Computed values

rock-salt CdS by PET-OMAD-S (machine-learned potential) → B0 77 GPa [experiment: CdS (P63mc): bulk modulus = 61.5 GPa]
W3Ge2Si4 (Fmm2) by revPBE (remark: doubtful) → density of electronic states g(E) within roughly 0.2 eV on either side of the Fermi level 0.116 states/eV per atom
ordered Ba0.5Sr0.5ZrO3 (Amm2) by PBEsol → me* 0.58 m0
ordered In0.5Al0.5P0.5Sb0.5 (P-4m2) by PBEsol+D3(BJ) → computed bandgap 0.2 eV
GaScYN3 (Imm2), (001) in-plane biaxial strain of -3% by PBEsol → unit-cell edge length a 3.100 Å, length of lattice vector b 4.523 Å, c 9.680 Å, mass density 6.009 g/cc, mean nearest-neighbour (NN) spacing 2.166 Å, shortest bond length from Y to its first coordination sphere 2.262 Å
Li3WF6 (Fm-3m) by PBE → density of electronic states g(E) within roughly 0.2 eV on either side of the Fermi level 1.571 states/eV per atom
AlCuCo (F-43m), (111) in-plane biaxial strain of +0.5% by PBE → unit-cell edge length a 5.549 Å, mass density 5.812 g/cc, mean nearest-neighbour (NN) spacing 2.398 Å, shortest bond length from Cu to its first coordination sphere 2.397 Å, largest Cu–ligand distance in the first coordination shell 2.405 Å, lattice strain perpendicular to the (111) planes -0.910 %
NbCrS4 (P-6m2) by rVV10 (remark: doubtful) → density of electronic states g(E) within roughly 0.2 eV on either side of the Fermi level 0.497 states/eV per atom
CuPdCo4Pt2 (P2/m) by MACE-MPA-0 (machine-learned potential) (remark: without LO-TO splitting) → highest Γ-point phonon frequency 243 cm-1
PbCsI2Br perovskite (P4/mmm) by revPBE+D3(BJ) → relative total energy (Pmmm phase taken as zero) -12.47 meV/atom
beta-MnO2 (P42/mnm), (001) in-plane biaxial strain of -1.5% by r2SCAN → largest on-site spin moment 2.361 μ_B [experiment: unstrained MnO2 (P42/mnm): ordered moment = 2.34 μB (for Mn)]
Co6LiP4 (P-6m2), (11-20) in-plane biaxial strain of -3% by PBE (remark: doubtful) → total energy per atom referenced to zero strain 24.60 meV/atom
ZnHg2Se3 (I-4m2) by Stillinger-Weber (force field) → arithmetic mean of the Voigt and Reuss shear moduli 20.79 GPa, E_Hill 55.49 GPa, elastic constant C11 91.18 GPa, elastic constant C12 35.16 GPa, elastic constant C13 43.59 GPa, elastic constant C33 76.46 GPa
Zn2ScTe3H (P-6m2) by r2SCAN → density of electronic states g(E) within roughly 0.2 eV on either side of the Fermi level 0.096 states/eV per atom
Cs2LiBiBr6 (P4/mmm) by revPBE+D3(BJ) → formation energy per atom -1.5 eV/atom
Sb2Te3, sheet, -1.5% biaxial strain in its plane by HSE06 → computed minimum vertical band gap 1.264 eV